With PET-OMAD-S (machine-learned potential), we obtain for monoclinic Al3PAs2 (#8) an energy of formation of -0.47 eV per atom.
With LDA, we obtain for monoclinic NaOH (remark: doubtful: it includes the strain energy of another functional's geometry) an energy of formation of -1.53 eV per atom. Experiment gives NaOH (Cmcm) a formation enthalpy of -425.8 kJ/mol (powder, 298.15 K, solution calorimetry in water).
With MACE-MPA-0 (machine-learned potential), we obtain for fluorite-type CoSi2 (#225) an energy of formation of -0.49 eV per atom. Experiment gives CoSi2 (Fm-3m) a formation enthalpy of -24.6 kcal/mol (298 K).
With r²SCAN, we obtain for BaSrHf2O6 (Cmmm) an energy of formation of -3.63 eV per atom.